Computed values

* lithium silver gold iodide LiAgAu₂I₈ in P1̄: HSE06@PBE (remark: doubtful: the step to a band edge, which was taken from another method's bands, may not hold here) calculated minimum vertical band gap 1.034 eV
* copper bismuth bromide CuBiBr₄ in Cmmm: HSE06 calculated bandgap energy 1.82 eV
* ordered MgSn₀.₅Si₀.₅P₂ in I4̄: SevenNet-0 (machine-learned potential) C44 30.79 GPa
* cubic lithium bismuthide, +1.2% equibiaxial strain in (001): PBE+D3(BJ) (remark: without LO-TO splitting) ω_max(Γ) 342 cm-1
* ordered In₀.₅Al₀.₅P in P3m1: GW (G0W0 from PBE) calculated minimum vertical band gap 2.312 eV; vs measured: In0.5Al0.5P (alloy, F-43m): smallest direct gap 2.69 eV (film, 5 K)
* ordered Al₀.₅InGa₀.₅NAs in P2, +1.6% uniaxial deformation along [010]: PBE volume per atom 19.2 Å³/atom
* Cd2SeTe in R3m, -1% biaxial strain in the (0001) plane: PET-MAD-S 1.6+D3(BJ) (machine-learned potential) (remark: without LO-TO splitting) ω_max(Γ) 177 cm-1
* elpasolite cesium silver indium chloride, P = 2 GPa: LDA calculated bandgap energy 0.57 eV
* Al3BN4 in Pm: HSE06 calculated minimum vertical band gap 5.512 eV
* ordered Sc₀.₅Al₀.₅N in P4/mmm: LDA bulk elastic modulus 242 GPa
* InGaNSb in Pmm2: PBEsol (remark: doubtful: it includes the strain energy of another functional's geometry) heat of formation 0.10 eV/atom
* CuPt-ordered Ga₀.₅Al₀.₅As: GFN1-xTB (tight binding) bulk elastic modulus 61 GPa
* strontium titanium tin oxide Sr₂TiSnO₆ in I4/m, -3% equibiaxial strain in (100): rigid-ion Morse (force field) (remark: doubtful) volume per atom 12.2 Å³/atom
* cobalt aluminate spinel, +3.6% equibiaxial strain in (001): r²SCAN volume per atom 9.7 Å³/atom
* ordered MoS₀.₂₅Se₁.₇₅ in Pm, +0.75% equibiaxial strain in (001): HSE06@PBE calculated bandgap energy 1.23 eV
* sodium aluminum arsenide NaAl₂As₂ in R3̄m, lattice fixed to that of NaSn₂As₂: rev-vdW-DF2 average DOS within approximately ±0.2 eV of the Fermi level 0.287 states/eV per atom, directionally averaged bare plasma frequency 2.923 eV, Drude ħω_p (ab-plane component) 3.191 eV, unscreened plasma frequency along c 2.296 eV, directionally averaged resistivity–mean free path product 34.89 10⁻¹⁶ Ω m², resistivity–mean free path product in the basal plane 28.81 10⁻¹⁶ Ω m²
* scandium aluminum oxide ScAl₃O₆ in R3, lattice fixed to that of GaAl₃O₆: HSE06 calculated bandgap energy 7.40 eV
* MgZnO2 in P3m1, +1% biaxial strain in the (0001) plane: PBE εs 8.1
* GeSe in P63/mmc: rev-vdW-DF2 heat of formation -0.17 eV/atom; vs measured: GeSe (Pnma): formation enthalpy -50.3 kJ/mol (298.15 K)
* Cd₃Hg₃S₅Se in P3m1: PBEsol VRH shear modulus G 15.87 GPa, Young's modulus (Voigt–Reuss–Hill average) 43.68 GPa, C11 81.61 GPa, C12 51.47 GPa, C13 42.80 GPa, C33 91.68 GPa
* MoSeTe in P6̄m2, +2.25% equibiaxial strain in (0001): rev-vdW-DF2 εzz (z normal to the (0001) plane) -1.058 %
* AlTaO4 in P-1, P-1 order with 53% unlike pairs: PBEsol (remark: doubtful: it includes the strain energy of another functional's geometry) heat of formation -2.95 eV/atom
* K2GaBO4 in F-43m, at 5 GPa: SCAN calculated minimum vertical band gap 4.415 eV
* Pb2STe in P4/mmm: LAK calculated bandgap energy 0.47 eV